When Hg3Zn4Te7 in Cm is calculated with PBEsol, the calculated gap between the highest occupied and lowest unoccupied levels is 0.069 eV. We ran HSE06 on substitutional hafnium on the scandium site in Mg2ScBiO6 in R3 (1 of 7 replaced) (remark: doubtful: it includes the strain energy of another functional's geometry) and found that its substitutional energy is 0.30 eV. We ran HISS+SOC on K2MgGeS4 in C2 and found that its calculated smallest direct gap is 4.707 eV. In experiments on USbTe (P4/nmm), the ordered moment is 1.93 μB (tetragonal P4/nmm, single crystal, for U, magnetization). When USbTe in P4/nmm is calculated with optPBE-vdW, the N(E) within ~0.4 eV of E_F is 1.794 states/eV per atom, the spin polarization P close to the Fermi level is 84.54 % and the highest spin moment of any atom is 2.433 μ_B.